copper gallium aluminum oxide Cu$_{2}$GaAlO$_{4}$ (P$\bar{3}$m1, No. 164), (10$\bar{1}$1) face, terminated by a half-occupied layer of Ga, with O beneath; r2SCAN; displacement of surface gallium atoms away from the middle of the slab: -0.26 Å
LaFe2AsN (Cmcm), (112) surface, ending in FeAs over Fe; r2SCAN; magnetic moment within the atomic spheres of the uppermost Fe atoms: 2.41 Bohr magnetons
K$_{5}$Y$_{2}$Si$_{4}$O$_{13}$F (P2$_{1}$/m, No. 11), point defect Zr$_{\mathrm{Y}}$, site 2e at 0.83 0.25 0.61; r2SCAN with HSE06 band edges (remark: further charges may be stable); unpaired electron number in the q = +1 state: 0.00; unpaired electron number in the q = 0 state: 1
Ca$_{4}$GeN$_{4}$ (P2$_{1}$/c, No. 14); r2SCAN; theoretical minimum direct energy gap: 1.84 eV
Th3P4-type hafnium(IV) nitride, point defect N$_{\mathrm{i}}$; r2SCAN with HSE06 band edges; ZPL position for electron capture by a center of charge 0: 1.30 eV; Franck–Condon shift for electron capture at charge 0: 0.57 eV; avg. phonon energy (e⁻ capture at q = 0): 82 meV; Huang–Rhys factor (lower bound) for electron capture in the 0 charge state: 7.0; classical activation energy for non-radiative electron capture by a centre of charge 0: 0.24 eV; peak photon energy emitted if electron capture by the 0 charge state is radiative: 0.73 eV
NiTe2 (Pa-3), (100) surface, ending in Te over Ni; r2SCAN; workfunction: 4.69 eV; vs experimental value: NiTe2 (P-3m1): work function = 4.5 eV (single crystal, (0001) face, 300 K, low-energy cutoff in two-photon photoemission)
magnesium mercury oxide MgHgO$_{2}$ (R$\bar{3}$m, No. 166), small electron polaron; r2SCAN (remark: no self-trapped carrier was found); energy gain of the trapped state over the delocalized state: 0.00 eV
Hg4ZnTe5 (R3m), (10-11) surface, ending in Hg over Te, Hg, Te and Zn and, on the other side, ending in Te over Hg, Te, Hg, Te and Zn; r2SCAN+rVV10; average surface energy of the two slab faces: 0.42 J m-2; isotropic part of the mean tensile surface stress: 0.1 N/m
vivianite (Fe$_{3}$(PO$_{4}$)$_{2}$·8H$_{2}$O), (0 1 0) face, terminated by 2 H, with 2 O and 2 H beneath, from the bulk band edges; r2SCAN+U+rVV10; ionization potential: 4.29 eV
CaCo(CO3)2 (R-3), (10-14) surface, ending in O over O and C; r2SCAN+U; magnetic moment within the atomic spheres of the uppermost Co atoms: 2.60 Bohr magnetons
BaIn$_{2}$Te$_{2}$S$_{2}$ (Cccm, No. 66), (0 1 0) face, terminated by a half-occupied layer of Ba, with S beneath, from the bulk band edges; r2SCAN+rVV10; ionization potential: 4.08 eV
β-gallium(III) oxide, C$_{\mathrm{O}}$–Sn$_{\mathrm{Ga}}$ pair; HSE06; metastable charge-state transition level (4+/3+) referenced to the VBM: 1.75 eV; metastable charge-state transition level (4+/3+) under the CBM: 2.43 eV; metastable charge-state transition level (3+/2+) referenced to the VBM: 2.18 eV; metastable charge-state transition level (3+/2+) under the CBM: 2.00 eV; metastable charge-state transition level (2+/1+) referenced to the VBM: 1.42 eV; metastable charge-state transition level (2+/1+) under the CBM: 2.76 eV
cobalt scandium iodide CoSc$_{7}$I$_{12}$ (R$\bar{3}$, No. 148), (11$\bar{2}$0) face, I-terminated, with I, I and Sc beneath; r2SCAN+rVV10; displacement of surface iodine atoms away from the middle of the slab: -0.06 Å
RbBS$_{3}$ (P2$_{1}$/c, No. 14), point defect As$_{\mathrm{S}}$, site 4e at 0.43 0.68 0.67; r2SCAN with HSE06 band edges; luminescence band width at 300 K for capture of an electron by the defect with charge 0: 0.58 eV
SrRuO3 (C2/m), (001) surface, ending in Sr over O, from the bulk band edges; r2SCAN; ionization potential: 4.90 eV
zinc silicate-II, point defect Al$_{\mathrm{Si}}$, in the growth that favours it most; r2SCAN with HSE06 band edges (remark: further charges may be stable); E$_{f}$(q = +1, E$_{F}$ = E$_{VBM}$): 2.86 eV; E$_{f}$(q = 0, E$_{F}$ = E$_{VBM}$): 2.21 eV; E$_{f}$(q = -1, E$_{F}$ = E$_{VBM}$): 3.85 eV
Ni$_{3}$In$_{2}$Se$_{2}$ shandite, point defect V$_{\mathrm{Se}}^{×}$, Se-rich; r2SCAN; ΔE$_{f}$ without atomic relaxation: 2.59 eV
Ca6Bi2AsP (P21/c), C on As's site; HSE06; charge-state transition level (0/1-) referenced to the VBM: 0.63 eV; charge-state transition level (0/1-) under the CBM: 0.74 eV
barium strontium tantalum oxide Ba$_{3}$SrTa$_{2}$O$_{9}$ (P6$_{3}$/mmc, No. 194), barium diffusing interstitially, ion charge: 2, path: the easiest; r2SCAN on a learned potential's paths; E$_{mig}$: 0.54 eV
diboron trisulfide (R$\bar{3}$c, No. 167); r2SCAN+rVV10; atomic volume: 17.9 Å³/atom; vs experimental value: B2S3 (P21/c): volume = 20.04 Å³/atom (diffraction)
gallium antimonide-I, Si$_{\mathrm{Sb}}$–V$_{\mathrm{Ga}}$ pair; HSE06 (remark: Si_Sb–v_Ga can rearrange into a lower defect); charge-state transition level (1-/2-) referenced to the VBM: 0.24 eV; charge-state transition level (1-/2-) under the CBM: 0.52 eV; charge-state transition level (2-/3-) referenced to the VBM: 0.60 eV; charge-state transition level (2-/3-) under the CBM: 0.15 eV
GaAl3Sb4 (P-43m), (100) surface, ending in half a plane of Al over 2 Sb, from the bulk band edges; HSE06; ionization potential: 4.70 eV
cubic antiperovskite Ca$_{3}$BiN, point defect Bi$_{\mathrm{N}}$; r2SCAN with HSE06 band edges; unpaired electron number in the q = +1 state: 1; unpaired electron number in the q = 0 state: 0.00
calcium zinc oxide CaZn$_{3}$O$_{4}$ (Cm, No. 8), point defect Al$_{\mathrm{Zn}}$, site 2a at 0.5 0 0.49; HSE06; charge-state transition level (1+/0) referenced to the VBM: 2.98 eV; charge-state transition level (1+/0) under the CBM: 0.04 eV